Computed values

GGA-PBE gives tetragonal lanthanum niobate (+3% (001) biaxial strain, out-of-plane dimension fixed) a calculated minimum direct energy gap of 4.057 eV. When LaNbO4 (C2/c) is measured, the optical gap is 4.35 eV (from a fit that allows for excitons, at an unstated temperature, by diffuse reflectance, on a powder). HSE06@PBE predicts that a 2D sheet of BiSbTe3 has a calculated minimum direct energy gap of 1.399 eV. HSE06@PBE gives orthorhombic LaTaN2O [Fmmm] a calculated minimum direct energy gap of 1.886 eV. As measured, LaTaN2O (alloy, Imma) has a band gap of 2.0 eV (optical measurement). DFT-LDA predicts that WMo3S5Se3 [Pm] (+2.25% shear strain between [010] and [001]) has a calculated minimum direct energy gap of 1.136 eV.